Calculated properties

When Al3Ga4As3Sb4 (space group No. 160) is calculated with HSEsol, the theoretical band gap Eg is 0.3 eV.
When Cu3InPd2 (space group No. 123) (fixed Pd2AgCu3 cell) is calculated with hybrid DFT (HSE06), the theoretical band gap Eg is 0.0 eV.
We ran hybrid DFT (HSE06) on Ga2Li2S2TeSe (space group No. 5) and found that its theoretical band gap Eg is 3.4 eV.
When InLa3Mg2 (space group No. 123) is calculated with DFT (PBEsol), the theoretical band gap Eg is 0.0 eV.
When RbSi (space group No. 156) is calculated with r2SCAN+D3(BJ), the theoretical band gap Eg is 0.0 eV.
We ran CAM-B3LYP+SOC on MgCd3S2Se2 (space group R3m) and found that its theoretical band gap Eg is 4.2 eV.
When AlGaNAs (space group No. 9) is calculated with DD-RSH-CAM, the theoretical band gap Eg is 2.0 eV.
When HgAlTeBr (space group P3m1) is calculated with WC, the theoretical band gap Eg is 2.2 eV.
When L10 MnPt (+1.6% [001] uniaxial strain) is calculated with hybrid DFT (HSE06), the theoretical band gap Eg is 0.0 eV. As measured, unstrained MnPt (P4/mmm) has a band gap of 0 eV (metallic, no gap).
We ran LAK on TaW2 (space group Cmme) and found that its theoretical band gap Eg is 0.0 eV.
When BiCa2Au2Sb (space group No. 115) is calculated with hybrid DFT (HSE06), the theoretical band gap Eg is 0.0 eV.
When AuTa (space group No. 129) (fixed TaPt cell) is calculated with DFT (LDA), the theoretical band gap Eg is 0.0 eV.
We ran DFT (LDA) on Cs2PdH4 (space group P42/mnm) and found that its theoretical band gap Eg is 2.9 eV.
When SrLiNaSiO4 (space group No. 82) (-3% isotropic strain within the (001) plane) is calculated with evGW0@r2SCAN, the theoretical band gap Eg is 7.6 eV.
When InAl2AsSb2 (space group P3m1) is calculated with GW (G0W0@r2SCAN), the theoretical band gap Eg is 0.6 eV.
We ran hybrid DFT (HSE06) on CuIrMg2N2 (space group No. 47) and found that its theoretical band gap Eg is 0.0 eV.